Q: What does r2SCAN give for RbFeH3 (#194)?
A: The formation energy is -0.10 eV/atom.

Q: What does HSE06 give for YAgO2 (#166)?
A: The calculated direct band gap is 4.36 eV, the mass density is 5.75 g/cm3 and the energy relative to competing phases is -20 meV atom⁻¹.

Task: estimate the r2SCAN+rVV10 result for PbReO4Cl (Cm).
Answer: atomic volume 17.5 Å3/atom
In the lab, PbReO4Cl (Pmn21) shows a volume of 17.10 Å³/atom (173 K, diffraction).

Task: estimate the r2SCAN result for PdP2 (#65).
Answer: atomic volume 17.6 Å3/atom

Task: estimate the G0W0 with spin-orbit coupling result for CaCdZnP2 (P21/m).
Answer: calculated band gap Eg 1.59 eV

Task: estimate the HSE06 result for Cd3O2S (#36).
Answer: atomic volume 18.8 Å3/atom

Task: estimate the r2SCAN result for Ge4Ir6As4S9 (#36).
Answer: formation energy -0.60 eV/atom

Q: What does r2SCAN+rVV10 give for Tl2Cu2TiTe4 (#12)?
A: The mass density is 7.68 g/cm3, the atomisation energy per atom is 3.52 eV/atom and the density of states at the Fermi level is 0.075 per eV per atom.

Task: estimate the Boltzmann equation in PET-MAD, on a structure that the potential relaxed and DFT didn't result for Y3PS3 (#221) (temperature: 300).
Answer: MLIP-BTE fraction of phonon thermal conductivity arising from intermode tunneling at room temperature 2 %, fraction of the scattering of heat-carrying phonons arising from four-phonon (4ph) processes at room temperature in a Boltzmann transport calculation with a machine learning interatomic potential (MLIP) 7 % and cutoff MFP giving half of the total lattice thermal conductivity at room temperature by the BTE with a machine-learned force field 93.8 nm

Q: What does r2SCAN give for LiFeAl2 (Fm-3m)?
A: The mass density is 3.65 g/cm3, the energy relative to competing phases is 57 meV atom⁻¹, the atomisation energy per atom is 3.52 eV/atom and the density of states at the Fermi level is 0.39 per eV per atom.

Q: What does r2SCAN give for ZrTa2Tc2Os (#65)?
A: The mass density is 14.12 g/cm3, the energy relative to competing phases is 26 meV atom⁻¹, the atomisation energy per atom is 7.61 eV/atom and the density of states at the Fermi level is 0.21 per eV per atom.

Task: estimate the r2SCAN+rVV10 result for LiHg2AlCl6 (#1).
Answer: mass density 4.23 g/cm3 and atomisation energy per atom 2.93 eV/atom

Task: estimate the r2SCAN result for Hf2PtH2 (#139).
Answer: mass density 14.66 g/cm3, atomisation energy per atom 5.35 eV/atom and density of states at the Fermi level 0.667 per eV per atom

Q: What does G₀W₀@r2SCAN (with r2SCAN's spin-orbit coupling added) give for Na2SnSb2 (#122)?
A: The calculated minimum direct band gap (G0W0+SOC) is 1.11 eV and the lowest direct bandgap relative to the fundamental bandgap (one-shot GW with spin-orbit interaction) is 0.00 eV.

Q: What does HSE06 give for CuGaGe2P4 (#82)?
A: The calculated direct band gap is 1.61 eV, the mass density is 4.29 g/cm3 and the energy relative to competing phases is -14 meV atom⁻¹.

Task: estimate the HSE06 result for Cs3NiH4F (#123).
Answer: calculated direct band gap 2.17 eV